First-principles data

According to r²SCAN+U, SrMnWO6 (P2/c, No. 13) has a volume of 13.5 Å³/atom. At the r²SCAN+U level, YFeSc2O6 (P-1, No. 2) shows a volume of 12.2 Å³/atom. At the r²SCAN+rVV10 level, Rb3S2F (P4/mmm, No. 123) shows a volume of 29.0 Å³/atom. At the r²SCAN+U level, Cs4Cu4MgCoAlF24 (P2/m, No. 10) shows a volume of 15.2 Å³/atom. At the r²SCAN level, YAl3N4 (P63mc) shows a volume of 12.1 Å³/atom. At the r²SCAN+rVV10 level, GeB2Se5 (Cmc21) shows a volume of 19.9 Å³/atom. According to r²SCAN+rVV10, FePdSnGeS4 (P2_1, No. 4) has a volume of 17.5 Å³/atom. At the r²SCAN level, Au2AgGa (P-4m2, No. 115) shows a volume of 17.9 Å³/atom. At the r²SCAN+rVV10 level, CrTa18Nb4WS16 (Pm) shows a volume of 18.0 Å³/atom. According to r²SCAN, Ti6AsSe8 (R-3, No. 148) has a volume of 21.9 Å³/atom. At the r²SCAN+rVV10 level, Na2S4O6·2H2O (C2) shows a volume of 12.8 Å³/atom. At the r²SCAN level, Mn3Al (I4/mmm) shows a volume of 13.4 Å³/atom. At the r²SCAN level, Na2CoRh4B4 (Fmmm, No. 69) shows a volume of 12.8 Å³/atom. At the r²SCAN level, Sc2VFe3 (P6_3/mmc, No. 194) shows a volume of 15.3 Å³/atom. At the r²SCAN level, Ca2CoSn5 (I-42d, No. 122) shows a volume of 27.5 Å³/atom. At the r²SCAN level, magnesium metasilicate (P-1, No. 2) shows a volume of 9.4 Å³/atom. Experiment gives MgSiO3 (Pbca) a volume of 10.40 Å³/atom (diffraction). According to r²SCAN+U, Li5Mn7O16 (P2/m, No. 10) has a volume of 9.7 Å³/atom. At the r²SCAN+rVV10 level, Au2SbI (P3, No. 143) shows a volume of 28.4 Å³/atom. According to r²SCAN+rVV10, RbB4CN3 (P-6m2, No. 187) has a volume of 14.8 Å³/atom. According to r²SCAN+rVV10, Ru2Pd3Sb5 (I4/mmm, No. 139) has a volume of 19.3 Å³/atom. According to r²SCAN, Ca3FeO5 (P6_3/mmc, No. 194) has a volume of 12.8 Å³/atom. At the r²SCAN level, SrAl2O4 (P63) shows a volume of 13.7 Å³/atom. Measurements on SrAl2O4 (P63) find a volume of 13.96 Å³/atom (diffraction). At the r²SCAN+U level, CrRh3O6 (Pc, No. 7) shows a volume of 10.0 Å³/atom. At the GGA-PBEsol level, Mn2B5 (C2/m, No. 12) shows a volume of 7.4 Å³/atom.